Compound  Space group  System  Functional  Volume [Å³ per atom]  experiment
Zn4S2TeSe  P-4m2  2 + 2 superlattice  Stillinger-Weber (force field)  23.0  -
Mg6SSe5  No. 8  -  PET-MAD-S 1.6 (machine-learned potential)  25.7  -
ordered Si0.5Ge0.5C3  No. 115  2 + 2 superlattice  PBE  8.4  -
NiSi2  Fm-3m  -  LDA  12.8  volume = 13.17 Å³/atom (diffraction)
PtPdGe2  No. 26  -  PET-OMAD-S (machine-learned potential)  16.0  -
Ta2W2GeSi7  No. 6  2 + 2 superlattice  PBEsol  14.1  -
MnFeCoNi  No. 47  2 + 2 superlattice  PBE  11.6  -
ZnSnSbAs  No. 24  1 + 1 superlattice  PET-MAD-S 1.6 (machine-learned potential)  28.3  -
MnFeCo4Ni2  No. 156  2 + 2 superlattice  SevenNet-0 (machine-learned potential)  10.6  -
ZnCdHg2S4  No. 6  3 + 3 superlattice  PET-MAD-S 1.6 (machine-learned potential)  24.2  -
ordered Al0.5Ga0.5Sb  No. 156  -  PBEsol  28.8  -
GaP  No. 166  -  PBE+D3  21.0  GaP (F-43m): volume = 20.24 Å³/atom (diffraction)
orthorhombic NiGe  No. 62  -  PBE  13.7  volume = 13.40 Å³/atom (diffraction)
PtRuNi2Si2Ge2  No. 6  1 + 1 superlattice  PBEsol  13.8  -
Cd2Zn2TeSe2S  R3m  1 + 1 superlattice  SevenNet-l3i5+D3(BJ) (machine-learned potential)  26.1  -
CoNiCu  No. 156  -  EAM (force field)  11.3  -
Ni2GeAl  No. 123  -  PBE  12.4  -
Mg2RbAgF6  No. 123  1 + 1 superlattice  PET-MAD-S 1.6+D3(BJ) (machine-learned potential)  12.4  -
Ti2NbVSi3Pd  No. 47  2 + 2 superlattice  PBEsol  14.1  -
AlFeCo2  No. 123  -  PBEsol  11.1  -
Ba2Bi  I4/mmm  -  PET-OMAD-S (machine-learned potential)  43.2  -
Pb3CdSe2S2  No. 166  4 + 4 superlattice  PET-OMat-S (machine-learned potential)  26.8  -
ZrSnS3Te  No. 1  3 + 3 superlattice  PBE  34.1  -
HgPbMg2Se4  No. 156  2 + 2 superlattice  MS2  29.8  -
ordered InSb0.75As0.25  No. 8  -  LDA  32.2  -
CdMgZn2Se2S2  No. 156  2 + 2 superlattice  PBEsol  23.0  -
CoIr  No. 166  2 + 2 superlattice  PBE  13.0  -
ZrTiMo2N4  No. 25  2 + 2 superlattice  LDA  10.0  -
Cu2ScAlO4  No. 164  1 + 1 superlattice  PBEsol  11.2  -
Ru2Cu  No. 164  -  PET-OMat-S (machine-learned potential)  13.4  -
BaSrTi2O6  No. 123  1 + 1 superlattice  PBE  12.7  -
LaScTaNbO8  No. 8  2 + 2 superlattice  PBEsol  13.3  -